Benchmark for NaMnCrF6 (P321)

### Density
| source | value | notes |
|---|---|---|
| r2SCAN+U | 3.49 g/cm³ | calculated |
| expt. | 3.52 g/cm³ | single crystal |

### Volume
| source | value | notes |
|---|---|---|
| r2SCAN+U | 12.91 Å³/atom | calculated |
| expt. | 12.98 Å³/atom | diffraction |

### Curie temperature
| source | value | notes |
|---|---|---|
| r2SCAN+U | 13 K | calculated |
| expt. | 21 K | - |